Computed values

Y₃IrO [Cmcm]
functional: r2SCAN meta-GGA
crystal density: 7.76 g/cc
E_compound − E_competing phases: 82 meV atom⁻¹
cohesive energy: 6.15 eV per atom
D(E_F): 0.59 per eV per atom

BeGeAsP [Cc]
functional: r2SCAN+rVV10
volume: 18.4 Å³ per atom

Zr₃MoN₄ [Pm3̄m]
functional: r2SCAN meta-GGA
bulk modulus K: 259 GPa

CaMoO₃ [Pnma]
functional: r2SCAN+U+rVV10
shear modulus of elasticity: 84 GPa
E: 218 GPa

Ag2TeS3 [Cc]
functional: HSE06 hybrid DFT
theoretical smallest direct band-gap energy E_g,dir: 2.27 eV
theoretical electronic band gap E_g with SOC included: 2.23 eV

ordered Ba₀.₅Sr₀.₅Fe₂O₄ [P3̄1m]
functional: r2SCAN+U
volume: 14.9 Å³ per atom
experiment: volume 14.83 Å³/atom (diffraction)

D022-MgAl₃ [I4/mmm]
functional: r2SCAN meta-GGA
shear modulus of elasticity: 40 GPa
E: 103 GPa

BaSrMo₂O₆ [Fm3̄m]
functional: PBEsol+DMFT at 600 K, paramagnetic
DMFT quasiparticle mass enhancement m*/m_b: 1.62
Sommerfeld coefficient γ per formula unit from DMFT: 16.2 mJ/(mol K²)
largest equal-time local moment ⟨m_z²⟩^(1/2) from dynamical mean-field theory (DMFT): 1.80 Bohr magnetons
largest long-lived local moment of the paramagnet along a single axis from dynamical mean-field theory: 0.59 Bohr magnetons
energy gap from paramagnetic DMFT: 0.0 eV

MoNiSi [Pnma], (112) surface plane, spin polarisation off
functional: r2SCAN meta-GGA
surface energy σ: 2.25 J m-2

C₂ONSF [Pca2₁], (100) surface plane
functional: r2SCAN+D4
surface energy σ: 0.10 J m-2

tistarite (Ti₂O₃)
functional: the RPA on the bulk modulus (on r2SCAN's orbitals)
B_RPA: 235 GPa
experiment: bulk modulus 206.1 GPa (α-Al2O3 type, 300 K, isothermal, Hill average of single-crystal constants, ultrasonic pulse)

HgFe₂O₄ [Fd3̄m]
functional: HSE06 hybrid DFT
volume: 12.1 Å³ per atom

agmantinite (Ag₂MnSnS₄)
functional: r2SCAN meta-GGA
magnetic moment: 0.00 Bohr magnetons per atom

Fe₄AlSn [F4̄3m]
functional: r2SCAN meta-GGA
magnetic moment: 1.75 Bohr magnetons per atom

Ti₃Zn₃C [Fd3̄m]
functional: r2SCAN+DMFT at 600 K with a fixed double counting, paramagnetic
energy gap from paramagnetic DMFT: 0.0 eV
DMFT quasiparticle mass enhancement m*/m_b: 1.18
Sommerfeld coefficient γ per formula unit from DMFT: 17.2 mJ/(mol K²)
instantaneous local moment from dynamical mean-field theory: 1.609 Bohr magnetons
long-time local moment from DMFT: 0.16 Bohr magnetons

MgTe6O13 [R-3]
functional: HSE06 hybrid DFT
theoretical smallest direct band-gap energy E_g,dir: 4.37 eV

Ca₂AsI [R3̄m]
functional: the RPA on formation and cohesion (on r2SCAN's orbitals)
RPA cohesive energy: 3.36 eV per atom
RPA energy of formation ΔE_f: -1.58 eV per atom

Ba₃Ta₂O₈ [R3̄m]
functional: HSE06 hybrid DFT
volume: 17.6 Å³ per atom

Be2SnGeAs4 [I-4]
functional: HSE06 hybrid DFT
theoretical smallest direct band-gap energy E_g,dir: 1.61 eV
crystal density: 5.05 g/cc
E_compound − E_competing phases: 10 meV atom⁻¹

CaSnSe2 [P4/mmm], (110) surface
functional: r2SCAN+rVV10
IP: 3.58 eV

CeN [Fm-3m], (100) surface
functional: DFT-LDA
surface energy σ: 1.22 J m-2

Sc₃Cu₂Ga [P3̄m1]
functional: r2SCAN meta-GGA
shear modulus of elasticity: 44 GPa
E: 114 GPa

FeCo₄ [I4/m], (310) surface plane
functional: learned potential, on a structure that it relaxed and DFT didn't
MLIP adsorption energy of S (MLIP-relaxed structure, no DFT relaxation): -2.30 eV

TlGe₃SbTe₅ [Cm]
functional: r2SCAN+rVV10
volume: 29.7 Å³ per atom

inverse Heusler Fe₂NiSi
functional: r2SCAN meta-GGA
E_form: -0.30 eV per atom

NaAgGa₂O₄ [P3̄m1]
functional: r2SCAN meta-GGA
bulk modulus K: 146 GPa

AgCuCdSiTe₄ [I4̄]
functional: HSE06 hybrid DFT
theoretical smallest direct band-gap energy E_g,dir: 1.17 eV

NaSrAs₃O₉ [P1̄]
functional: HSE06 hybrid DFT
bulk modulus calculated with the HSE06 hybrid functional: 40 GPa
modulus of rigidity from HSE06: 22 GPa
elastic modulus E at the HSE06 level: 56 GPa

beta-ZrNBr
functional: r2SCAN+rVV10
magnetic moment: 0.00 Bohr magnetons per atom

ordered NaAlTe₀.₅S₁.₅ [C2]
functional: r2SCAN meta-GGA
theoretical energy gap: 3.68 eV

Y₂O₂Te [I4/mmm], (001) surface plane
functional: r2SCAN meta-GGA
surface energy σ: 0.70 J m-2

CoGe₂ [I4/mcm]
functional: r2SCAN meta-GGA
remark: the magnetic order is undecided
maximum on-site magnetic moment: 0.28 Bohr magnetons
magnetization: 0.00 T
absolute spin polarisation at the Fermi level: 0.00 %
min(E_non-FM) − E_FM: -1 meV per magnetic atom